Computed values

1. SrInAlGe$_2$ (P3m1, no. 156): HISS volume 24.8 Å³ per atom
2. LuAlCl$_6$ (C2, no. 5): r2SCAN+D3(BJ)-ATM+SOC volume 25.5 Å³ per atom
3. Ga$_2$SeTe$_2$ (R$\bar{3}$m, no. 166): optB88-vdW lowest optical phonon at the zone centre (negative if imaginary) -93.20 cm⁻¹
4. Hf$_2$Au$_3$Rh (P4mm, no. 99): r2SCAN+D3(BJ) density of states within about 0.2 eV of the Fermi level 0.421 states/eV per atom
5. titanium monosulphide (P6$_3$/mmc, no. 194): HISS density of states within about 0.2 eV of the Fermi level 0.336 states/eV per atom, mean Fermi velocity 3.278 10⁵ m/s
6. TaSi2 (Cmcm): CHGNet 0.3.0 (machine-learned potential) lowest optical phonon at the zone centre (negative if imaginary) 48.59 cm⁻¹
7. BaSrCuO$_2$Se (I4/mmm, no. 139): OFR2 density of states within about 0.4 eV of the Fermi level 0.331 states/eV per atom, energy of mixing from Ba2CuO2Se and Sr2CuO2Se in the P4/mmm structure 13.41 meV/atom
8. In2Al2PSb2As (C2): GGA-PBEsol (remark: doubtful) static dielectric constant 15.1
9. ZnCdSSe (Cm, no. 8): HISS theoretical band gap 2.55 eV [observed: Cd0.5Zn0.5S0.5Se0.5 (wurtzite, P63mc): band gap = 2.43 eV (film, 300 K, optical transmission)]
10. Sr$_2$LaTaO$_6$ (C2/m, no. 12): GGA-PBEsol (remark: without LO-TO splitting) highest zone-center phonon frequency 766 cm⁻¹
11. Ta$_2$GaC (R$\bar{3}$m, no. 166): r²SCAN resistivity from phonons at 300 K (in the basal plane) 30.53 μΩ cm, resistivity from phonons at 300 K (along c) 35.70 μΩ cm, electron-phonon coupling constant λ 0.851, electrons' mean free path at 300 K 3.853 nm
12. c-boron monophosphide: GGA-PBEsol formation energy -0.44 eV per atom [observed: formation enthalpy = -115 kJ/mol (give or take 0.024, from β-rhombohedral boron and white phosphorus, at 298 K, by fluorine combustion calorimetry)]